DFT results

Compound, Symmetry, Case, expt., Theory, Remark, Result
CaMgZn4As4, P2/m, -1.2% biaxial strain in the (001) plane, -, PBEsol, -, E(ε) − E(0) 2.378 meV/atom; mean biaxial stress (tension positive) -1.607 GPa
ReWO6, "P4/mmm, no. 123", -, -, SCAN, -, DOS at the Fermi level 0.158 states/eV per atom
CuSbS2, "Pnma, no. 62", +1% [001] uniaxial strain, "CuSbS2 (orthorhombic chalcostibite, Pnma): a = 6.021, b = 3.802, c = 14.501 Å (powder XRD, on the paper's own axes); unstrained CuSbS2 (chalcostibite, Pnma): density = 4.95 g/cm³", PBEsol, -, cell parameter a 5.998 Å; b 3.751 Å; unit-cell edge length c 14.28 Å; mass per unit volume 5.157 g/cm^3; mean nearest-neighbour distance 2.321 Å; shortest Cu–neighbor distance in the first coordination shell 2.259 Å
AlBNP, "P-6m2, no. 187", +2% [11-20] uniaxial strain, -, PBE+D3(BJ), -, E(ε) − E(0) 6.495 meV/atom; uniaxial stress (tension positive) 7.350 GPa
wurtzite InAs, "P63mc, no. 186", -, InAs (F-43m): volume = 27.79 Å³/atom (diffraction), PBEsol, -, cell volume per atom 28.2 A^3/atom
ordered AlAs0.5P0.5, "P-4m2, no. 115", fixed Ga2AsP cell, -, PBE, -, static ε_r 11.0
In3GaSe3S, P3m1, -, -, MACE-MPA-0+D3(BJ) (machine-learned potential), -, cell volume per atom 28.2 A^3/atom
LuWAs3, R-3c, at 2 GPa, -, PET-OMAD-S (machine-learned potential), -, cell volume per atom 20.1 A^3/atom
ordered W0.75Mo0.25O3, "P4mm, no. 99", -, -, r²SCAN, doubtful, orientationally averaged effective hole mass (harmonic average) 1.559 m_e
VTi3C2N2, "R-3m, no. 166", -, -, PBE, -, electronic density of states near the Fermi level (within about 0.2 eV) 0.416 states/eV per atom
alpha-Ge, -, -, "volume = 22.64 Å³/atom (298 K, diffraction)", r²SCAN, -, cell volume per atom 22.9 A^3/atom
AuCuV2Se4, P-6m2, at 5 GPa, -, PBE, -, ΔV/V -6.496 %